First-principles data

When β-W (+1% axial strain in the [111] direction) is calculated with DFT (r2SCAN), the volume is 16.2 Å³/atom. Experiment gives unstrained W (Pm-3n) a volume of 16.42 Å³/atom (diffraction). When SiGe (space group P-4m2) (+1.5% biaxial strain in the (100) plane) is calculated with DFT (r2SCAN), the volume is 21.8 Å³/atom. We ran hybrid DFT (HSE06) on RuNi2Al3 (space group P-3m1) (-0.75% (11-20) biaxial strain) and found that its volume is 12.1 Å³/atom. When La2CdS4 (space group Fd-3m) is calculated with DFT (PBEsol), the volume is 28.0 Å³/atom.